First-principles data

We ran PBEsol on MgCu2SiS4 (I-42m) (+0.75% (001) biaxial strain) (remark: without LO-TO splitting) and found that its highest zone-center phonon frequency is 494 cm⁻¹. When TaTiSi2C4 (P3m1) is calculated with HSE06 (remark: without LO-TO splitting), the highest zone-center phonon frequency is 851 cm⁻¹. We ran PET-OMat-S+D3(BJ) (machine-learned potential) on C2INO (P-1) (at a pressure of 8 GPa) (remark: without LO-TO splitting) and found that its highest zone-center phonon frequency is 2259 cm⁻¹. We ran r2SCAN on SnSiO4 (I-4) (at 2.5 GPa) (remark: without LO-TO splitting) and found that its highest zone-center phonon frequency is 964 cm⁻¹. We ran PET-MAD-S 1.6 (machine-learned potential) on Ra2ZnSeO6 (Fm-3m) (constrained to the Ra2ZnTeO6 lattice) (remark: without LO-TO splitting) and found that its highest zone-center phonon frequency is 485 cm⁻¹. When KClF2 (P63/mmc) is calculated with PBEsol (remark: without LO-TO splitting), the highest zone-center phonon frequency is 589 cm⁻¹. We ran HSE06 on LiSc2TaO6 (R3) (+0.75% (0001) biaxial strain) (remark: without LO-TO splitting) and found that its highest zone-center phonon frequency is 756 cm⁻¹. We ran PBEsol on Ta2NbAsP2 (Amm2) (remark: without LO-TO splitting) and found that its highest zone-center phonon frequency is 375 cm⁻¹. When PdGe (P213) (at 10 GPa) is calculated with PBEsol (remark: without LO-TO splitting), the highest zone-center phonon frequency is 214 cm⁻¹. When CoIn (Pm-3m) is calculated with LDA (remark: without LO-TO splitting), the highest zone-center phonon frequency is 215 cm⁻¹. We ran HSE06 on Sr3Ag2Sn2P4 (P-3m1) (remark: without LO-TO splitting) and found that its highest zone-center phonon frequency is 297 cm⁻¹. We ran LDA on CaOBr (C2/m) (remark: without LO-TO splitting) and found that its highest zone-center phonon frequency is 898 cm⁻¹. We ran r2SCAN on Mo2Si (I4/mcm) (remark: without LO-TO splitting) and found that its highest zone-center phonon frequency is 475 cm⁻¹. When Sn6SiO8 (F-43m) (at a pressure of 7.5 GPa) is calculated with MACE-MPA-0 (machine-learned potential) (remark: without LO-TO splitting), the highest zone-center phonon frequency is 843 cm⁻¹. When TiCuZnAl (F-43m) is calculated with HSE03+SOC (remark: without LO-TO splitting), the highest zone-center phonon frequency is 265 cm⁻¹. We ran GFN1-xTB (tight binding) on Ga2Al2P3Sb (C2) (at a pressure of 6 GPa) (remark: without LO-TO splitting) and found that its highest zone-center phonon frequency is 472 cm⁻¹. We ran MACE-MPA-0 (machine-learned potential) on LaCu2Pt3 (Cmmm) (remark: without LO-TO splitting) and found that its highest zone-center phonon frequency is 229 cm⁻¹. We ran HSE06 on Au3Zn2Al (Cmmm) (at a pressure of 2.5 GPa) (remark: without LO-TO splitting) and found that its highest zone-center phonon frequency is 258 cm⁻¹. When PbSe2 (Pa-3) (-1.2% (111) biaxial strain) is calculated with r2SCAN (remark: without LO-TO splitting), the highest zone-center phonon frequency is 271 cm⁻¹. We ran HSE06 on ordered ZnS0.5Te0.5 (P3m1) (+2.4% biaxial (11-20) strain at constant perpendicular cell length) (remark: without LO-TO splitting) and found that its highest zone-center phonon frequency is 310 cm⁻¹. We ran SG4 on Mg2SiGeP4 (I-4) (remark: without LO-TO splitting) and found that its highest zone-center phonon frequency is 477 cm⁻¹. When Ba2Sr2P2O (I4/mmm) (+1% (001) biaxial strain) is calculated with PBEsol (remark: without LO-TO splitting), the highest zone-center phonon frequency is 322 cm⁻¹. We ran PBEsol on ordered In0.4Al0.6P (R3m) (remark: without LO-TO splitting) and found that its highest zone-center phonon frequency is 459 cm⁻¹. When Mg2PbSe4 (I-42m) is calculated with LDA (remark: without LO-TO splitting), the highest zone-center phonon frequency is 304 cm⁻¹. We ran PET-OMAD-S (machine-learned potential) on Sr4GeTeI2 (P2/m) ([100] axis strained by +3%, remaining dimensions unchanged) (remark: without LO-TO splitting) and found that its highest zone-center phonon frequency is 156 cm⁻¹. We ran PBEsol on LaSc2Ga3 (P4/mmm) (+0.8% (001) biaxial strain) (remark: without LO-TO splitting) and found that its highest zone-center phonon frequency is 227 cm⁻¹. We ran HSE06 on MoAl (P4/mmm) (remark: without LO-TO splitting) and found that its highest zone-center phonon frequency is 349 cm⁻¹. We ran HSE06 on GaGeSb (P-3m1) (remark: without LO-TO splitting) and found that its highest zone-center phonon frequency is 256 cm⁻¹. We ran r2SCAN on Pb4MgSe2Te3 (R3m) (remark: without LO-TO splitting) and found that its highest zone-center phonon frequency is 210 cm⁻¹. We ran PET-MAD-S 1.6+D3(BJ) (machine-learned potential) on B5N4P (I-4) (remark: without LO-TO splitting) and found that its highest zone-center phonon frequency is 1101 cm⁻¹. Measurements on BiTeBr (ambient-pressure layered phase, BiTeI type, P3m1) find a highest zone-centre phonon of 152 cm⁻¹ (single crystal, 300 K, Raman spectroscopy). When BiTeBr (P21/m) is calculated with r2SCAN+D3(BJ) (remark: without LO-TO splitting), the highest zone-center phonon frequency is 157 cm⁻¹. When K2Li2SnSe4 (C2/m) is calculated with HSE12 (remark: without LO-TO splitting), the highest zone-center phonon frequency is 431 cm⁻¹.